Computed values

compound; space group; system; theory; volume [Å³ per atom]; expt.
Hg8S5Te3; P3m1; -; r2SCAN+D3(BJ); 28.9; -
BaZnSi3; I-4m2; -; optB86b-vdW; 20.5; -
trigonal SnGe; P-3m1, #164; P = 2 GPa; MACE-MPA-0 (machine-learned potential); 28.5; -
tetragonal ZrTiZnIn; P4mm, #99; -; r2SCAN; 18.6; -
orthorhombic CaYGe2; Amm2, #38; -; PET-OMAD-S (machine-learned potential); 22.7; -
orthorhombic CsRb2MgBr5; Immm, #71; -; LDA; 34.5; -
In2AlGaAs2Sb2; Pm; +1.5% biaxial strain in the (001) plane; LDA; 28.2; -
monoclinic Lu2Si2O7 (lutetium pyrosilicate); C2/m, #12; P = 4 GPa; r2SCAN; 12.2; Lu2Si2O7 (C2/m) at ambient pressure: volume 12.51 Å³/atom (293 K, diffraction)